Simulation summary

At the SevenNet-0 (machine-learned potential) level, Zn₇S₃Te₄ in R3m shows an elastic stiffness c44 of 12.20 GPa, a νH of 0.367, an aggregate compressional wave velocity VP of 3.736 km s⁻¹, a transverse elastic wave velocity in the polycrystal of 1.713 km s⁻¹ and a θD from the mean sound velocity of 195.5 K.
According to DFT-PBEsol, AlAuHf₂ in I4/mmm has a θD from the mean sound velocity of 230.3 K.
According to PET-OMat-S (machine-learned potential), VNbTi₂Si₄ in Pmmm has a lowest optical-branch frequency at the BZ center (negative for an imaginary mode) of -65.22 1/cm.
According to DFT-r2SCAN, Cu₃AgPd₂ in I4/mmm (I4/mmm-ordered, unlike-pair fraction 56%) has a mass per unit volume of 10.44 g cm⁻³, an average distance from each atom to its closest neighbor of 2.587 angstrom, a cell parameter a of 4.246 angstrom and a unit-cell parameter c of 18.04 angstrom.
At the r2SCAN+D4+SOC level, Cu2CdSiS2Se2 in C2 shows a formation energy from the elements of -0.6 eV atom⁻¹.
At the v2-sregTM level, Al₂Pt₂CoCrTi₂ in Pmmm (ε_[100] = +1.5%, uniaxial) shows a magnetic moment of 0.1 μ_B/atom.
According to DFT-PBEsol, K2O8IBr in I-4m2 has a directionally averaged hole effective mass (harmonic mean) of 3.379 m₀.
According to DFT-r2SCAN, CdHgZn6Te8 in Cm (+1.5% uniaxial strain along [010]) has a computed bandgap energy of 1.1 eV.
At the DFT-PBEsol level, Pt₂MnZr in Pmmm (under biaxial strain of -1% in the (001) plane) (remark: not the ground state) shows a cell parameter a of 3.955 angstrom, a cell length b of 3.923 angstrom, a unit-cell parameter c of 3.933 angstrom, a mass per unit volume of 14.59 g cm⁻³, an average distance from each atom to its closest neighbor of 2.778 angstrom and a shortest Zr nearest-neighbour distance of 2.778 angstrom.
At the PBEsol+D3(BJ) level, AlAsSiS in P3m1 (under biaxial strain of +1% in the (0001) plane) shows a directionally averaged hole effective mass (harmonic mean) of 0.326 m₀, a median energy of optical transitions of 4.363 eV, a strain energy of 1.798 meV per atom and an average in-plane normal stress (+ tensile, − compressive) of 1.394 GPa.
According to mBEEF, Ti4CoHg in P4/mmm has a volume of 16 A^3/atom.
At the DFT-HSE06 level, KLiWO4 in I-4 shows a CBM effective mass of 0.73 m₀.
According to DFT-HSE06, BiOF in R3̄m has a computed bandgap energy of 4.4 eV. In experiments on BiOF (P4/nmm), the band gap is 3.64 eV (optical gap).
At the HSEsol level, InAl₃Cu₂Ag in Amm2 shows a volume of 16 A^3/atom.
According to DFT-PBEsol, Sr₆CTeCl₆ in P4/mmm has an incompressibility of 35 GPa.
According to DFT-PBEsol, PdCs₂S₂ in Immm (at the lattice parameters of Cs₂PdSe₂) (remark: doubtful) has a CBM effective mass of 1.21 m₀.
At the HSE06+BSE level, C4H10 in P21/c (-3.6% biaxial strain in the (001) plane, other dimensions held) shows an EB of the lowest-lying direct exciton of 1.818 eV, an energy of the lowest optically active exciton of 7.423 eV and a n(589 nm) with excitonic effects of 1.673.
At the PET-OMat-S (machine-learned potential) level, Pd₂SbTe₃ in P3̄m1 shows a formation energy from the elements of -0.3 eV atom⁻¹.
According to DFT-PBEsol, CuAg₅O₂Te in P4/mmm has a density of electronic states g(E) within roughly 0.2 eV on either side of the Fermi level of 0.162 states/eV per atom.
According to DFT-r2SCAN, Sr2HfAsO6 in P21/c has a density of electronic states g(E) within roughly 0.4 eV on either side of the Fermi level of 0.181 states/eV per atom.
At the DFT-PBEsol level, Zr₂La₂Se₇ in Fd3̄m shows a computed minimum direct energy gap of 0.817 eV.
At the DFT-PBEsol level, Zr₄Mg₅ in I4/mmm shows an incompressibility of 59 GPa.
At the DFT-PBEsol level, Ir₄Mn₅ in I4/mmm (at p = 3 GPa) (remark: not the ground state; doubtful) shows a magnetic moment of 0.8 μ_B/atom.
According to DFT-HSE06, Cs₂SiF₆ in Fm3̄m (under biaxial strain of -1% in the (111) plane) has a volume of 20 A^3/atom. In experiments on unstrained Cs2SiF6 (Fm-3m), the volume is 19.52 Å³/atom (diffraction).
According to N12-SX, MgCaO₄ in P2₁/c (P1̄-ordered, unlike-pair fraction 67%) has a computed bandgap energy of 6.1 eV.
At the BLYP level, NbCs₂O₃F in I4mm (remark: doubtful: it includes the strain energy of another functional's geometry) shows a formation energy from the elements of -2.6 eV atom⁻¹.
According to PBEsol+DMFT, Mn3FeNi4 in I4/mmm has a computed bandgap energy of 0.0 eV.
According to DFT-HSE06, Bi₂Ge₂O₇ in Fd3̄m (under uniaxial strain of +2.4% in the [001] direction, other dimensions fixed) has a CBM effective mass of 0.54 m₀.
At the LAK level, Sc₄GaC₂Pb in P6̄m2 (remark: doubtful: it includes the strain energy of another functional's geometry) shows a formation energy from the elements of -0.6 eV atom⁻¹.
According to SevenNet-0 (machine-learned potential), Ni₃RuCu₃Mo in Pmm2 has a volume of 12 A^3/atom.
According to MACE-MPA-0 (machine-learned potential), VNbF₆ in I4/mmm (under biaxial strain of -1% in the (110) plane) (remark: doubtful) has a strain energy of 2.557 meV per atom and an average in-plane normal stress (+ tensile, − compressive) of -2.502 GPa.
According to SOGGA, AlKTe₂ in P4₂/m (under biaxial strain of +3% in the (001) plane) has a volume of 48 A^3/atom.